Computed values

[GGA-PBEsol] ordered Ge0.25Si0.75 (No. 115), under biaxial strain of +3.6% in the (100) plane: atomic volume = 22 A^3/atom
[HSE06@PBE] t-ZrO2, uniaxial strain ε = +1% along [110]: calculated VBM–CBM gap = 6.0 eV [lab value: unstrained ZrO2 (tetragonal, P42/nmc): band gap 5.8 eV]
[r2SCAN+rVV10] SnPtS4 (P2/m), +2% biaxial strain in the (100) plane, other dimensions held: calculated minimum vertical band gap = 1.268 eV
[GGA-PBE] TaSe2, nanosheet, keeping the TaS2 lattice (remark: without LO-TO splitting): highest optical phonon frequency at Γ = 271 cm-1
[HSE03] CdSnPbCl6 (P312): calculated minimum vertical band gap = 2.468 eV
[GGA-PBE] Ti7C2N5 (No. 12), C2/m-ordered, unlike-pair fraction 52%: calculated VBM–CBM gap = 0.0 eV
[GGA-PBE] face-centered cubic Ag: atomic volume = 18 A^3/atom [lab value: volume 17.06 Å³/atom (diffraction)]
[GGA-PBEsol] Sr3P4 (Fdd2): enthalpy of formation = -1.0 eV per atom
[LDA] CdBe3Te4 (No. 8): direction-averaged hole mass m_h (harmonic mean) = 0.349 m0
[GGA-PBE] Ti2CSi (No. 166), under biaxial strain of -1.6% in the (0001) plane: near-Fermi-level density of states (DOS, window half-width ≈ 0.2 eV) = 0.458 states/eV per atom, mean Fermi speed = 4.038 10⁵ m/s
[MACE-MPA-0 (machine-learned potential)] TaNb3As2P2 (Cm): atomic volume = 16 A^3/atom
[GGA-PBE] delafossite PrCuO2, under uniaxial strain of +2% in the [1-100] direction, other dimensions fixed: net magnetic moment μ = 0.5 μB/atom
[GGA-PBEsol] Sb2RuAlO6 (No. 12), at 12 gigapascals: atomic volume = 11 A^3/atom
[GGA-PBE] Ni5Te8 (No. 12), keeping the Ni5Se8 lattice: near-Fermi-level density of states (DOS, window half-width ≈ 0.4 eV) = 0.531 states/eV per atom
[PBE+D3(BJ)] InS (P-6m2): atomic volume = 26 A^3/atom [lab value: InS (Pnnm): volume 23.29 Å³/atom (diffraction)]
[GGA-PBE] YNbO4 (P21): calculated VBM–CBM gap = 2.9 eV [lab value: YNbO4 (monoclinic fergusonite, C2/c): band gap 4.55 eV (powder, UV-vis diffuse reflectance)]
[PET-MAD-S 1.6 (machine-learned potential)] Ca3CTe (No. 221), uniaxial strain ε = -1.5% along [001] (remark: without LO-TO splitting): highest optical phonon frequency at Γ = 400 cm-1
[PET-OMat-S (machine-learned potential)] Ni3Cu3Sn2 (No. 6) (remark: without LO-TO splitting): highest optical phonon frequency at Γ = 233 cm-1
[r²SCAN] YLuTa2O8 (No. 3), under biaxial strain of +2.4% in the (010) plane: length of lattice vector a = 5.217 Å, unit-cell edge length b = 5.310 Å, unit-cell edge length c = 5.408 Å, ρ_calc = 8.406 g/cc, average nearest-neighbor distance = 1.989 Å, shortest Ta–X distance (X in the first shell) = 1.879 Å
[PBE+D3(BJ)] InBPSb (No. 160): electron effective mass = 0.32 m0
[PBEsol+SOC] ScSbTe3, nanosheet: calculated minimum vertical band gap = 0.615 eV
[GGA-PBE] ordered Zr0.5Ti0.5Si (No. 31), under biaxial strain of -1% in the (001) plane: longest Si–neighbour distance in the first coordination sphere = 2.940 Å, relative change in the (001) interplanar spacing = 0.521 %
[LDA] NiAs-type CrTe, under biaxial strain of -2.4% in the (11-20) plane: net magnetic moment μ = 1.7 μB/atom [lab value: unstrained CrTe (P63/mmc): saturation moment per atom 1.2 μB (extrapolated to 0 K)]
[GGA-PBE] lonsdaleite Ge, starting from the lonsdaleite prototype: modulus of rigidity (Hill average) = 43.36 GPa, isotropic Young's modulus in the Voigt–Reuss–Hill (VRH) scheme = 104.9 GPa, C11 = 123.1 GPa, C12 = 29.73 GPa, C13 = 23.93 GPa, C33 = 141.8 GPa [lab value: Ge (Fd-3m): Young's modulus 133 GPa (single crystal, 298 K, whisker, along its axis); Ge (cubic, Fd-3m): shear modulus 53.82 GPa (298 K)]